At the r2SCAN level, NaMgAlF6 in P-31c shows a volume per atom of 11.8 Å3/atom. According to r2SCAN, Cu4TiTe4 (copper titanium telluride) in No. 215 has a total magnetic moment per atom of 0.00 Bohr magnetons per atom. According to r2SCAN+rVV10, CsKS3 (cesium potassium sulfide) in No. 62 has a volume per atom of 30.5 Å3/atom. At the PBE level, Tm4NiGe3 (thulium nickel germanide) in No. 8 shows a volume per atom of 21.5 Å3/atom. At the r2SCAN level, RbK2Fe2S4 (rubidium potassium iron sulfide) in No. 63 shows a formation energy from the elements of -1.08 eV per atom. At the r2SCAN level, TlLuTe2 (thallium lutetium telluride) in No. 166 shows a volume per atom of 33.8 Å3/atom. At the r2SCAN level, KAlGe (potassium aluminum germanide) in No. 129 shows a mass density of 3.02 g/cm^3, an energy relative to competing phases of -85 meV per atom, a cohesive energy per atom of 3.05 eV per atom and a DOS at EF of 0.15 per eV per atom. At the r2SCAN level, NiGe2 in Fm-3m shows a total magnetic moment per atom of 0.00 Bohr magnetons per atom. According to r2SCAN, TiAlGe in I41/amd has a formation energy from the elements of -0.34 eV per atom. According to r2SCAN+U+rVV10, MnZr6I12 (manganese zirconium iodide) in No. 148 has a formation energy from the elements of -0.93 eV per atom. According to r2SCAN, Eu6N3Br2F in No. 164 has a rigidity modulus of 35.8 GPa and an elastic modulus of 90 GPa. According to r2SCAN, intermetallic La5Ni2Sn in No. 63 has a calculated bandgap of 0.00 eV. According to r2SCAN+rVV10, K5AuSb2 (potassium gold antimonide) in No. 59 has a total magnetic moment per atom of 0.00 Bohr magnetons per atom. At the r2SCAN+rVV10 level, ThCr2Si2-type SrRh2As2 shows a total magnetic moment per atom of 0.00 Bohr magnetons per atom. At the r2SCAN+U+rVV10 level, CoVO4 (cobalt vanadium oxide) in No. 12 shows a formation energy from the elements of -1.79 eV per atom. According to r2SCAN, Li2PtSb in F-43m has a total magnetic moment per atom of 0.00 Bohr magnetons per atom. As measured, Ni3(AsO4)2 (phase not stated) has a formation enthalpy of -1849.3 kJ/mol (298.15 K). According to r2SCAN+U, nickel(II) arsenate (Ni3(AsO4)2) in No. 64 has a formation energy from the elements of -1.42 eV per atom. At the PBE level, NiHf(BO3)2 in No. 148 shows a calculated bandgap of 1.77 eV. According to r2SCAN, AmNiBN in No. 129 has a rigidity modulus of 86 GPa and an elastic modulus of 217 GPa. At the r2SCAN+rVV10 level, ZnGaAlTe4 (zinc gallium aluminum telluride) in No. 82 shows a formation energy from the elements of -0.49 eV per atom. At the r2SCAN+rVV10 level, Sn16ICl8F55 in No. 99 shows a total magnetic moment per atom of 0.00 Bohr magnetons per atom. Experiment gives V3O7 (C2/c) a formation enthalpy of -2327.9 kJ/mol, or -2.4127 eV/atom (298 K). According to r2SCAN, trivanadium heptoxide (V3O7) in No. 1 has a formation energy from the elements of -2.52 eV per atom. According to r2SCAN linear response, mean field, AgFeSe2 (silver iron selenide) in No. 33 (transition: Néel) has a mean-field T_N from linear-response exchange constants of 1306 K. At the r2SCAN+rVV10 level, RbMgP in P63/mmc shows a volume per atom of 29.4 Å3/atom. Experimentally, ThRu2 (Fd-3m) has a formation enthalpy of -86.5 kJ/mol (give or take 0.017, by direct synthesis calorimetry). At the LDA level, intermetallic ThRu2 in No. 227 shows a formation energy from the elements of -0.27 eV per atom. At the r2SCAN level, Sc5Ir13Pt2 in P4/mmm shows a formation energy from the elements of -0.71 eV per atom. According to r2SCAN+rVV10, ThCl2F2 in No. 12 has a bulk modulus K of 51 GPa. At the PBE0 level, CsTl2InF6 (cesium thallium indium fluoride) in No. 146 shows a calculated bandgap of 6.06 eV. At the r2SCAN+D4 level, ScSbTe3 in No. 160 shows a mass density of 5.81 g/cm^3 and an energy relative to competing phases of 16 meV per atom. At the GW (G0W0@r2SCAN) level, Lu2NbO5(OH) in No. 9 shows a calculated bandgap of 5.30 eV. At the r2SCAN level, intermetallic Li2Pt4ZnAl in No. 123 shows a bulk modulus K of 157 GPa. According to PBE, Cs3Sr2H7 (cesium strontium hydride) in No. 139 has a total magnetic moment per atom of 0.00 Bohr magnetons per atom.